First-principles data

As measured, Ba3Y4O9 (R3) has a band gap of 5.59 eV (powder, diffuse reflectance). Calculations on Ba3Y4O9 (R32) with HSE06 yield a calculated least direct gap of 4.82 eV. Calculations on Ba2PtH6 (Cmce) with an optimally tuned hybrid (PBE-based) yield a tuned share of exact exchange at short range of 26.4 % and a spread of the Wannier function that it's tuned on of 2.74 Å².